Simulation summary

* monoclinic CuGe$_2$Bi$_3$ (Cc, No. 9), under an applied pressure of 1 GPa: PET-OMAD-S (machine-learned potential) mean atomic volume 29.8 Å³/atom
* monoclinic In$_4$BiAs$_2$Sb (C2, No. 5): MACE-MPA-0 (machine-learned potential) mean atomic volume 33.9 Å³/atom
* tetragonal Ba$_2$Cu$_4$Sn$_3$Bi (P-4m2, No. 115), +2% biaxial strain parallel to (100): HISS mean atomic volume 24.9 Å³/atom
* tetragonal K$_3$Na$_2$AuO$_2$Te (P-4m2, No. 115), -2% biaxial strain parallel to (001): r²SCAN mean atomic volume 26.0 Å³/atom
* rhombohedral RaSrSTe (R3m, No. 160): MS1 mean atomic volume 37.1 Å³/atom
* monoclinic NbCo (P2/m, No. 10): SCAN mean atomic volume 13.8 Å³/atom
* orthorhombic C$_2$H$_4$S$_2$ (Pna2$_1$, No. 33), under an applied pressure of 3 GPa: rVV10 mean atomic volume 11.3 Å³/atom
* Mo3RuIrPt (Amm2), +1.2% uniaxial strain along [001]: PET-OMat-S (machine-learned potential) mean atomic volume 15.1 Å³/atom
* FeCo3Zn4 (P4/mmm), +3% biaxial strain in the (001) plane: SevenNet-0 (machine-learned potential) mean atomic volume 12.2 Å³/atom
* KNbO3 (Pm-3m), +1% uniaxial strain along [001]: LDA mean atomic volume 12.5 Å³/atom; vs experimental value: unstrained KNbO3 (P4mm): volume 12.98 Å³/atom (diffraction)
* trigonal TiSn$_2$O$_6$ (P-31m, No. 162), P-31m atomic arrangement with 67% mixed pairs: r²SCAN mean atomic volume 11.3 Å³/atom
* monoclinic SnPb$_2$STe$_2$ (C2/c, No. 15): PBEsol (remark: doubtful: it relaxed to a cell whose proportions differ from the given one's by over 8%) mean atomic volume 30.0 Å³/atom
* GaBP2 (P3m1), -1.6% biaxial strain in the (11-20) plane: PBEsol mean atomic volume 15.3 Å³/atom
* C14H10N4Te4 (P-1), at 1 GPa: rVV10 mean atomic volume 12.2 Å³/atom
* LaCoGe (P4/nmm), -0.75% biaxial strain in the (001) plane: SevenNet-l3i5 (machine-learned potential) mean atomic volume 20.7 Å³/atom; vs experimental value: unstrained LaCoGe (P4/nmm): volume 20.60 Å³/atom (diffraction)
* monoclinic C$_{13}$H$_{10}$N$_4$O$_5$ (C2, No. 5), +1.5% biaxial strain parallel to (010): HSE06+D3 mean atomic volume 10.0 Å³/atom; vs experimental value: unstrained C13H10N4O5 (C2): volume 9.89 Å³/atom (120 K, diffraction)
* tetragonal Ti$_4$CoCu$_8$Al$_3$ (P4/mmm, No. 123), under an applied pressure of 16 GPa: EAM (force field) (remark: doubtful: it relaxed to a cell whose proportions differ from the given one's by over 8%) mean atomic volume 12.4 Å³/atom
* hexagonal Pt$_2$In (P6$_3$/mmc, No. 194), under an applied pressure of 15 GPa: HSE06 mean atomic volume 15.8 Å³/atom
* monoclinic C$_8$H$_4$As$_2$ (P2$_1$/c, No. 14), under an applied pressure of 4 GPa: rVV10 (remark: doubtful: the cell isn't fully relaxed) mean atomic volume 11.7 Å³/atom
* tetragonal Ba$_2$RuMgN (P4/mmm, No. 123): GAM mean atomic volume 27.5 Å³/atom
* monoclinic YTaN$_2$O (P2$_1$/c, No. 14): PBEsol mean atomic volume 12.3 Å³/atom
* tetragonal Pb2HfNbO6 (I4mm, #107): SevenNet-0 (machine-learned potential) mean atomic volume 14.2 Å³/atom
* rhombohedral Sc$_2$C$_3$N$_6$ (R-3c, No. 167), under an applied pressure of 2.5 GPa: PET-OMAD-S (machine-learned potential) mean atomic volume 12.9 Å³/atom
* TiCu7 (P-6m2): r²SCAN mean atomic volume 12.1 Å³/atom
* YAlTa2O8 (I-4): PBEsol mean atomic volume 10.7 Å³/atom
* BAl2N2As (P3m1): SevenNet-0 (machine-learned potential) mean atomic volume 12.0 Å³/atom
* monoclinic PbZnSeTe (P2/m, No. 10): r²SCAN mean atomic volume 26.4 Å³/atom
* monoclinic HgSb$_2$SeSCl$_2$ (Cm, No. 8), +2% biaxial strain parallel to (100): PET-OMat-S (machine-learned potential) (remark: doubtful: it relaxed to a cell whose proportions differ from the given one's by over 8%) mean atomic volume 32.1 Å³/atom
* tetragonal Ti$_2$WAl (P4/mmm, No. 123): LDA mean atomic volume 15.3 Å³/atom
* orthorhombic MgYNO (Pca2$_1$, No. 29): SevenNet-0 (machine-learned potential) mean atomic volume 13.3 Å³/atom
* tetragonal FeAu$_8$ (I4/mmm, No. 139): PBEsol mean atomic volume 16.5 Å³/atom
* tetragonal CoNi$_2$Cu$_2$Al$_5$ (P4mm, No. 99): r²SCAN mean atomic volume 12.1 Å³/atom